Computed values

## C (Fmmm), two-dimensional (2D) nanosheet, 3-layer-thick film
r2SCAN+rVV10 results
energy of cleavage: 0.4 J/m2

## CrMn2Te3 (P-1), Li at the Cr position, 1 in every 4 substituted
PBEsol results
unit cell dimension a: 3.995 angstrom
lattice parameter b: 6.112 angstrom
lattice parameter c: 10.57 angstrom
⟨dNN⟩ (dopant site, 8-fold coordination): 2.853 angstrom
ΔV_atom/V_atom: 0.855 %

## rutile TiO2 (100) surface (P4_2/mnm), slab thickness = 9.3 Å
PBE results
surface energy γ: 0.6 J/m2
lab value: TiO2 (rutile, P42/mnm): mean surface energy 2.2 J/m² (anhydrous surface)

## Al5PAs3Sb (11-20) surface (R3m), slab thickness = 8.2 Å
LDA results
ionization energy: 5.4 eV

## tiemannite (HgSe), (110) surface plane, slab thickness = 4.3 Å
PBEsol results
EA: 4.2 eV

## Mn3O4 (I41/amd)
PBEsol results
largest local magnetic moment (spin contribution): 3.580 μ_B
lab value: ordered moment 4.2 μB (give or take 0.1, for Mn²⁺ on the tetrahedral site, the largest, at 10 K, by neutron diffraction, on a powder of the natural mineral)

## LiSr2ReO6 (I4/m)
LDA results
volume per atom: 12 Å³ per atom

## V2FePd (110) surface (P4/mmm), slab thickness = 5.7 Å
PBE results
remark: doubtful
surface energy γ: 2.2 J/m2

## TiVCo2Si2 (Pmn2_1)
PBE results
volume per atom: 13 Å³ per atom

## beta-SiC, neutral C vacancy, 54-atom simulation cell
PBEsol results
largest local magnetic moment (spin contribution): 0.000 μ_B

## Mo2S3Se (P2_1/m)
r²SCAN results
remark: doubtful: it includes the strain energy of another functional's geometry
formation energy: -0.9 eV atom⁻¹

## Au2CuSn3 (P6_3/mcm)
r²SCAN results
DOS near EF (about ±0.4 eV): 0.333 states/eV per atom

## Ge3Si2C (010) surface (Cm), slab thickness = 7.2 Å
r²SCAN results
EA: 4.7 eV

## Hf4Al2CN (P-3m1), neutral C vacancy, 32-atom simulation cell
LDA results
DOS near EF (about ±0.4 eV): 0.409 states/eV per atom

## ScAlN2 (Pmn2_1), neutral Sc vacancy, 32-atom simulation cell
PBE results
net spin magnetisation per cell: 2.991 μ_B
largest local magnetic moment (spin contribution): 0.519 μ_B

## Ca3Ag3AsP2 (P3), neutral P vacancy (next to 6 Ag and 3 Ca), 27-atom host supercell, chemical potentials taken from the elemental phases
PBE results
remark: doubtful: it includes the strain energy of another functional's geometry
formation energy E_f: 1.9 eV

## ZnSiO3 (100) surface (C2/m), slab thickness = 17.6 Å
r²SCAN results
EA: 4.6 eV

## GeBiTe2 (R-3m), neutral antisite Te on the Ge sublattice, 28-atom host supercell, chemical potentials taken from the elemental phases
PBE results
remark: doubtful: it includes the strain energy of another functional's geometry
formation energy E_f: 0.5 eV

## TiVGe2Si2 (F222)
PBEsol results
DOS near EF (about ±0.4 eV): 0.388 states/eV per atom

## BaHfGe2Cl (Cc)
PBE results
DOS near EF (about ±0.4 eV): 0.389 states/eV per atom

## TiW2NiGe8 (Pm)
PET-OMat-S (machine-learned potential) results
volume per atom: 16 Å³ per atom

## rock-salt SnC, Ga at the Sn position, 1 in every 16 substituted
PBE+D3 results
remark: doubtful: it includes the strain energy of another functional's geometry
ΔE_sub: -0.1 eV

## BeGeAs2 (11-20) surface (R3m), slab thickness = 5.7 Å
LDA results
remark: doubtful
DOS near EF (about ±0.2 eV): 0.272 states/eV per atom

## VCr2O6 (P4_2/mnm), Nb at the vanadium position, 1 in every 4 substituted
PBEsol results
net spin magnetisation per cell: 20 μ_B
largest local magnetic moment (spin contribution): 2.278 μ_B